full-Heusler VRu2Si, at a pressure of 7.5 GPa | DFT (LDA) (remark: not the ground state) | magnetic moment 0.1 μ_B/atom
Li2CdCl2Br2 (space group Cmmm) | DFT-HSE06 | mean atomic volume 23 Å³ per atom
Rb-Pt compound Rb2Pt (space group Fm-3m) | DFT (LDA) | me* 0.51 m_e
SrCaSc2Sb2O2 (space group Pmm2) | DFT-r2SCAN | calculated bandgap energy 0.0 eV
Hf-Ru-Al compound HfRuAl2 (space group F-43m), using the TiRuAl2 cell parameters | DFT-HSE06 | calculated bandgap energy 0.7 eV
YPO2S (space group P3m1) | DFT (LDA) | mean atomic volume 14 Å³ per atom
2H-MoTe2 (space group P63/mmc), +2% uniaxial strain along [0001] | r²SCAN+rVV10 (remark: doubtful) | lattice contribution to the c-axis thermal conductivity at 300 K 1.517 W/mK [experimental value: unstrained MoTe2 (P63/mmc): thermal conductivity = 2.5 W/(m K) (single crystal, along c, 300 K, TDTR)]
Au3Li (space group P4/mmm) | r²SCAN+SOC (remark: doubtful) | Fermi velocity averaged over the Fermi surface 10.17 10⁵ m/s
scandium indium nitride (Sc2InN3) (space group P-3m1), +1% [0001] uniaxial strain | DFT-HSE06 | calculated lowest direct bandgap 3.269 eV
MgZn3Se3Te (space group P3m1), -1% equibiaxial strain in (11-20) | DFT-HSE06 | calculated lowest direct bandgap 1.504 eV | E_strain 1.507 meV/atom | average in-plane stress (tensile positive) -0.949 GPa
wurtzite GaN (space group P63mc), +3% biaxial strain in the (10-10) plane | Tersoff (force field) (remark: without LO-TO splitting) | maximum zone-center phonon frequency (no LO-TO splitting) 754 cm⁻¹ [experimental value: unstrained GaN (P63mc): highest zone-centre phonon = 692 cm⁻¹ (300 K, inelastic x-ray scattering)]
strontium magnesium oxide (SrMg2O3) (space group Immm) | DD-RSH-CAM | calculated bandgap energy 6.8 eV